DFT results

PET-OMat-S (machine-learned potential) run on Hg4MnSe2Te3 in Imm2 (remark: not the ground state) finished: bulk modulus B = 37 GPa
HSE run on W2GeC in P63/mmc, with the lattice vectors of Nb2GeC finished: electronic density of states near the Fermi level (within about 0.2 eV) = 0.415 states/eV per atom
BEEF-vdW run on Ti4C3N in Pm-3m finished: Poisson's ratio (Voigt–Reuss–Hill average) = 0.197, polycrystalline longitudinal sound velocity = 10.18 km s⁻¹, vt (polycrystal) = 6.251 km s⁻¹, ΘD (elastic) = 952.4 K
HSE run on Li3PO4 in P-43m finished: volume per atom = 15.3 Å3/atom; vs lab value: Li3PO4 (Pnma): volume 9.89 Å³/atom (diffraction)
HISS run on PbAgBi in P63mc, with the lattice vectors of CdAgBi finished: calculated Eg = 0.00 eV
r²SCAN run on BaLaScHfO6 in R3 finished: volume per atom = 15.2 Å3/atom
HSE run on Zr4InN2S in P-6m2, with the lattice vectors of Zr4InC2S finished: electronic density of states near the Fermi level (within about 0.2 eV) = 0.362 states/eV per atom
r2SCAN+D3(BJ)-ATM run on Cs2TeCl4Br2 in I4/mmm finished: ⟨ε∞⟩ = 3.428, zero-frequency electronic refractive index (directional average) = 1.852, extraordinary minus ordinary refractive index = 0.095
GGA-PBEsol run on shirokshinite (KNaMg2Si4O10F2), under uniaxial strain of -3% in the [100] direction finished: calculated Eg = 5.28 eV
r²SCAN run on HAlS2 in R3m finished: volume per atom = 16.9 Å3/atom
HSE run on HfRu3B in Pm-3m finished: volume per atom = 13.5 Å3/atom
r2SCAN+D3(BJ) run on MoTaSe4 in P-6m2 (remark: without LO-TO splitting) finished: highest phonon wavenumber at q = 0 (without LO–TO splitting) = 344 1/cm
MACE-MPA-0 (machine-learned potential) run on RbLaTl2Br6 in R3 finished: bulk modulus B = 10 GPa
GGA-PBEsol run on Tl2SCl6 in Fm-3m finished: elastic constant C44 = 12.27 GPa, Poisson's ratio (Voigt–Reuss–Hill average) = 0.288, polycrystalline longitudinal sound velocity = 2.630 km s⁻¹, vt (polycrystal) = 1.434 km s⁻¹, ΘD (elastic) = 163.5 K
rSCAN run on AlSiCN in P3m1, under uniaxial strain of -0.8% in the [11-20] direction finished: calculated smallest direct gap = 4.826 eV
DSH run on MgAs2 in I4122, sheared by +1.8% between the [110] and [001] axes finished: calculated smallest direct gap = 1.538 eV
HSEsol run on InGa2P3 in I-4m2, +1.5% biaxial strain in the (001) plane finished: calculated Eg = 1.84 eV
PBE0 run on Pb3HgSTe3 in R3m finished: calculated smallest direct gap = 1.573 eV
r²SCAN run on LiNbPtZn in F-43m finished: E_f = -0.53 eV/atom
r²SCAN run on Sn7Se5Te2 in R-3m, sheared by +4.5% between the [11-20] and [0001] axes finished: average nearest-neighbor distance ⟨dNN⟩ = 2.985 Å, shortest center-to-vertex distance in the Sn coordination polyhedron = 2.944 Å, longest Sn–X distance (X = first-shell neighbor) = 3.201 Å
r2SCAN+SOC run on BaPtTe in I41md finished: calculated Eg = 0.00 eV
HSE run on LiRuBr6 in R-3 (remark: not the ground state) finished: modulus of rigidity (Hill average) = 6.34 GPa, Young's modulus E in the Hill approximation = 16.40 GPa, elastic constant C11 = 21.28 GPa, elastic constant C12 = 7.28 GPa, elastic constant C13 = 8.41 GPa, elastic constant C33 = 29.71 GPa
LDA+U run on PdO2 in P-3m1 finished: hole effective mass mh* harmonically averaged over directions = 2.967 m₀
r²SCAN run on Hf4InPC2 in P-6m2 finished: E_f = -1.04 eV/atom
HSE run on Hf4RhIn in P4/mmm, ε_biax = -1.2% in the (001) plane finished: volume per atom = 20.5 Å3/atom
SCAN run on TiVMoCu in F-43m finished: volume per atom = 14.1 Å3/atom
r²SCAN run on Nb2GaC MAX phase in P63/mmc, ε_biax = -1.2% in the (11-20) plane finished: volume per atom = 14.2 Å3/atom
r2SCAN+rVV10 run on NbNi4Ga in P-1 finished: volume per atom = 12.1 Å3/atom
r²SCAN run on Al2O3 in P63/mmc finished: ρ_calc = 3.751 g/cc, average nearest-neighbor distance ⟨dNN⟩ = 1.865 Å, cell parameter a = 3.007 Å, unit cell dimension c = 11.53 Å, average first-shell bond length around the Al site = 1.904 Å; vs lab value: density 3.35 g/cm³ (χ), a = 5.63 Å (χ)
HSEsol run on BaEu4La in P4/mmm finished: net magnetic moment μ = 5.06 μB/atom
OFR2 run on SrYAl4 in F-43m, ε_biax = +1% in the (110) plane finished: volume per atom = 21.5 Å3/atom
PET-OMAD-S (machine-learned potential) run on Mg2CuAlSe4 in I-42m finished: bulk modulus B = 56 GPa